1. SnZrSe$_4$ in No. 82: HSE06 calculated band gap 1.56 eV
2. Ba$_2$NBr in No. 166: PBEsol calculated band gap 0.96 eV
3. wurtzite GaN in P63mc, -1.5% biaxial strain in the (0001) plane: PBE calculated band gap 2.01 eV [experiment: unstrained GaN (wurtzite, P63mc): band gap 3.5 eV]
4. CaBe2Sb2 in P-3m1: GW (G₀W₀@PBE) calculated band gap 0.90 eV
5. SrGaSnH in No. 156, biaxial ε$_∥$ = +1.6%, (0001) plane: HSE06@PBE calculated band gap 0.91 eV
6. MgGeN$_2$ in No. 156, biaxial ε$_∥$ = +1.6%, (0001) plane: HSE06 calculated band gap 1.25 eV [experiment: MgGeN2 (Pna21): band gap 4.28 eV (film, optical transmittance)]
7. ZnSiN$_2$ in No. 160, biaxial ε$_∥$ = +1.5%, (0001) plane: r²SCAN+D4 calculated band gap 1.04 eV
8. cubic Rb$_2$Se: WC calculated band gap 1.82 eV
9. AgAl in No. 156: BLYP calculated band gap 0.00 eV
10. Ti$_2$PtAl in No. 123: PBEsol calculated band gap 0.00 eV
11. IrF$_3$ in No. 167: PBEsol calculated band gap 1.05 eV
12. TiSiC2 in R3m, +0.75% biaxial strain in the (0001) plane: HSEsol calculated band gap 2.05 eV
13. ScMgGe in No. 186, in the ScAuGe lattice: r²SCAN calculated band gap 0.00 eV
14. zinc-blende CdTe in F-43m, -1.2% biaxial strain in the (001) plane: PBE0 calculated band gap 2.13 eV [experiment: unstrained CdTe (sphalerite, F-43m): band gap 1.5 eV (at Γ)]
15. calcite-type MgCO$_3$, under an applied pressure of 9 GPa: rev-vdW-DF2 calculated band gap 5.07 eV
16. CuAu-I GaAlAs$_2$, +1.6% uniaxial deformation along [001], cell otherwise fixed: r²SCAN calculated band gap 1.37 eV
17. fluorite CdF2 in Fm-3m: WC calculated band gap 2.87 eV [experiment: band gap 8.0 eV (approximate value)]
18. rock-salt SrTe in Fm-3m: PBE0 calculated band gap 3.18 eV [experiment: smallest direct gap 3.6 eV (optical spectroscopy)]
19. SnSi$_3$ in No. 156: PBEsol0 calculated band gap 1.03 eV
20. HfNbTiN$_3$ in No. 107: vdW-DF-cx calculated band gap 0.00 eV
21. thiogallate-type CdAl$_2$Se$_4$: PBEsol calculated band gap 2.03 eV [experiment: band gap 3.08 eV (13 K, optical energy gap)]
22. CuAu-ordered InGaP2 in P-4m2, +1% biaxial strain in the (001) plane: GW (G₀W₀@PBE) calculated band gap 1.56 eV [experiment: unstrained InGaP2 (alloy, F-43m): band gap 1.9 eV (295 K)]
23. SnGe in F-43m, -0.8% biaxial strain in the (001) plane: r²SCAN calculated band gap 0.00 eV
24. Ge$_3$Si in No. 115, (001) biaxial strain, ε$_∥$ = +3%, ε$_⊥$ = 0: PBEsol calculated band gap 0.00 eV
25. Rb$_2$PdF$_6$ in No. 225: GW (G₀W₀@PBE) calculated band gap 6.09 eV
26. Al$_2$BP$_3$ in No. 156, biaxial ε$_∥$ = -0.8%, (0001) plane: HSE06 calculated band gap 1.54 eV
27. w-BN: PBE0 calculated band gap 7.33 eV [experiment: BN (h-BN, P63/mmc): band gap 6.1 eV]
28. NaNCO in No. 160: revPBE calculated band gap 4.61 eV
29. Ti$_3$AlB in No. 221, in the Ti$_3$AlC lattice: r²SCAN calculated band gap 0.00 eV
30. CaPb$_2$P$_2$ in No. 164: PBEsol calculated band gap 0.00 eV
31. rutile SnO2 in P42/mnm: HSE06@PBE calculated band gap 2.75 eV [experiment: band gap 3.47 eV (298 K)]
32. zinc-blende InP in No. 216: HSE06@PBE calculated band gap 1.32 eV [experiment: band gap 1.34 eV (298 K)]